Calculated properties

Q: What does r²SCAN give for Mn6CAs2 [No. 162] (at 10 GPa)?
A: The mean density of states in a window of roughly ±0.2 eV centred on E_F is 0.534 states/eV per atom, the spin polarization near E_F is -4.20 % and the largest single-site spin moment (m_max) is 3.007 μB.

As measured, AuTi (Pmma) has an ordered moment of 0.15 μB (orthorhombic Pmma, for Ti, neutron diffraction).
Task: estimate the LDA (VWN) result for B19 AuTi martensite.
Answer: mean density of states in a window of roughly ±0.2 eV centred on E_F 1.216 states/eV per atom, mean Fermi velocity ⟨v_F⟩ 2.584 10⁵ m/s, spin polarization near E_F 2.97 % and largest single-site spin moment (m_max) 0.363 μB

Q: What does BEEF-vdW give for V2MoSi2 [P4/mbm] (on the lattice of Ta2MoSi2)?
A: The mean density of states in a window of roughly ±0.2 eV centred on E_F is 0.983 states/eV per atom.

Task: estimate the N12 result for CuIrO4 [No. 65].
Answer: mean density of states in a window of roughly ±0.2 eV centred on E_F 0.646 states/eV per atom, spin polarization near E_F 30.30 % and largest single-site spin moment (m_max) 0.135 μB

In experiments on Fe2La2O3S2 (anti-Sr2MnO2Mn2Sb2 type, tetragonal, I4/mmm), the ordered moment is 3.3 μB (for Fe, 1.8 K, neutron powder diffraction).
Q: What does r²SCAN give for Fe2La2O3S2 [No. 139] (ferromagnetic)?
A: The mean density of states in a window of roughly ±0.2 eV centred on E_F is 0.234 states/eV per atom, the spin polarization near E_F is -99.99 % and the largest single-site spin moment (m_max) is 3.320 μB.

Task: estimate the r²SCAN result for Y4C3 [No. 166] (at 4 GPa).
Answer: mean density of states in a window of roughly ±0.2 eV centred on E_F 0.587 states/eV per atom

Q: What does HSE give for Ni2Mo [No. 191]?
A: The mean density of states in a window of roughly ±0.2 eV centred on E_F is 0.511 states/eV per atom and the mean Fermi velocity ⟨v_F⟩ is 6.941 10⁵ m/s.

Task: estimate the HSE result for Zr2WSi2 [P4/mbm].
Answer: mean density of states in a window of roughly ±0.2 eV centred on E_F 0.242 states/eV per atom

Q: What does AM05 give for GaInCr8 [No. 83] (sheared by +4.5% between the [110] and [001] axes)?
A: The mean density of states in a window of roughly ±0.2 eV centred on E_F is 0.314 states/eV per atom and the largest single-site spin moment (m_max) is 1.107 μB.

Q: What does r²SCAN give for CoHfSi [No. 166]?
A: The mean density of states in a window of roughly ±0.2 eV centred on E_F is 0.305 states/eV per atom, the isotropic shear modulus μ (Hill approximation) is 63.42 GPa, the Hill Young's modulus E_H is 167.7 GPa, the C11 is 229.0 GPa, the C12 is 145.1 GPa and the C13 is 112.4 GPa.

When unstrained UGe2 (orthorhombic, Cmmm) is measured, the ordered moment is 1.5 μB (single crystal, for U).
Task: estimate the SOGGA11 result for uranium digermanide [No. 65] (+4.5% biaxial strain parallel to (100)).
Answer: mean density of states in a window of roughly ±0.2 eV centred on E_F 1.731 states/eV per atom, spin polarization near E_F 60.84 % and largest single-site spin moment (m_max) 1.649 μB

Task: estimate the PBEsol+SOC result for GaIr2U2 [No. 127].
Answer: mean density of states in a window of roughly ±0.2 eV centred on E_F 2.101 states/eV per atom, largest single-site spin moment (m_max) 0.286 μB and largest single-atom μ_orb (magnitude) 0.482 μB